First-principles data

Compound  Symmetry  Case  Method  Remark  Cell volume per atom [A^3/atom]  experiment
Zr2Pt2Te3Se5  Pm  +0.8% uniaxial strain along [010]  BEEF-vdW  -  28.2  -
orthorhombic Ag₅Pd₅Sn₂  Pmmm, orthorhombic  -  SevenNet-0 (machine-learned potential)  -  17.6  -
rhombohedral RbOsF₆  R3̄m, rhombohedral  -  DFT (PBEsol)  -  16.6  -
orthorhombic Mo₃VS₈  Cmcm, orthorhombic  -  r2SCAN+rVV10  -  17.7  -
monoclinic Cu₂SnTe₃  Cc, monoclinic  [001] axis strained uniaxially by -2%  DFT (PBEsol)  -  27.8  -
monoclinic strontium iron niobate (Sr₂FeNbO₆)  C2/m, monoclinic  [010] axis strained uniaxially by -1.2%  SevenNet-0 (machine-learned potential)  not the ground state  12.9  -
trigonal SbS  P3̄m1, trigonal  -  r2SCAN+D3(BJ)  -  25.5  -
In5N2PAs2  R3m  -  PET-MAD-S 1.6 (machine-learned potential)  -  22.2  -
orthorhombic iridium monoboride (IrB)  Cmcm, orthorhombic  (010) biaxial strain, ε = +1.5%  hybrid DFT (HSE06)  -  11.4  -
triclinic RbKH₂S₂O₆  P1, triclinic  [001] axis strained uniaxially by +1.5%  PET-OMAD-S (machine-learned potential)  -  14.5  -
monoclinic IrNi₃Ge₂Si₂  Pm, monoclinic  [001] axis strained uniaxially by -2.4%  DFT (r2SCAN)  -  13.1  -
orthorhombic TiRuAl  Amm2, orthorhombic  [001] axis strained uniaxially by -1.5%  rev-vdW-DF2  -  15.4  -
rhombohedral MgV₂O₄  R3m, rhombohedral  -  DFT (r2SCAN)  not the ground state  10.5  MgV2O4 (Fd-3m): volume 10.66 Å³/atom (diffraction)
orthorhombic CrNi₃  Pmmm, orthorhombic  (001) biaxial strain, ε = +1%  MEAM (force field)  -  11.3  -
trigonal Pt₉LiAg₂  P3̄m1, trigonal  (0001) biaxial strain, ε = -1.6%  DFT (r2SCAN)  -  15.0  -
Mn2V3AlS8  R-3m  -  DFT (r2SCAN)  -  18.7  -